compound  space group  case  measured  method  remark  valence band maximum below the vacuum level [eV]
MoSe<sub>2</sub>  -  vanadium-for-molybdenum substitution in a sheet, V doping level: 14.3%  -  r2SCAN  -  5.56
GaAl2P3  Imm2  (010) surface, 17.5 Å film  -  PBE  -  5.53
Ga2AlAs3  Imm2  (100) surface, 10.2 Å film  -  HSE06@PBE  -  5.44
Ga2SeS  P-3m1  sheet, 1 layer  -  PBE+D3  doubtful  6.18
Ga<sub>13</sub>C<sub>2</sub>  -  (0001)-oriented film, ca. 12 Å thick, outermost gallium exchanged for aluminum  -  revPBE  -  3.28
rhombohedral Sb2Se3  R-3m  sheet, 2 layers  Sb2Se3 (orthorhombic, Pbnm setting, Pnma): ionisation energy = 5.13 eV ((100) face, XPS valence band edge and secondary electron cut-off)  r2SCAN+rVV10  -  5.29
double perovskite Ba<sub>2</sub>YNbO<sub>6</sub>  -  (110) slab, slab thickness = 9.0 Å  -  r2SCAN  -  5.50
InGaN<sub>2</sub>  P3m1  (11-20) slab, slab thickness = 8.4 Å  -  PBEsol  -  5.45
hexagonal GaN  -  (10-10) slab, slab thickness = 8.4 Å  GaN (P63mc): ionisation energy = 7.5 eV (p-type; sum of electron affinity and band gap)  HSE06@PBE  -  6.53
CrNbO<sub>4</sub>  I-4m2  (100) slab, slab thickness = 7.7 Å  -  r2SCAN  -  5.62
AlBNP  P3m1  (11-20) slab, slab thickness = 11.1 Å  -  r2SCAN  -  5.09
Si2N2O  Cmc21  (110) surface, 4.7 Å film  -  PBE+D3(BJ)  -  6.55
alpha-SnSe  Pnma  sheet, 4 layers  SnSe (orthorhombic (GeS-type, Pnma)): ionisation energy = 4.92 eV ((100) face, XPS secondary cut-off)  LDA  -  4.60
NaCdSb  Pnma  (010) slab, slab thickness = 4.7 Å  -  r2SCAN  -  3.94
GeAsSe  Pnna  atomically thin sheet, 3 monolayers  -  PBEsol+D3(BJ)  -  5.36
AlB<sub>2</sub>P<sub>3</sub>  P3m1  (11-20) slab, slab thickness = 8.5 Å  -  PBEsol  -  5.20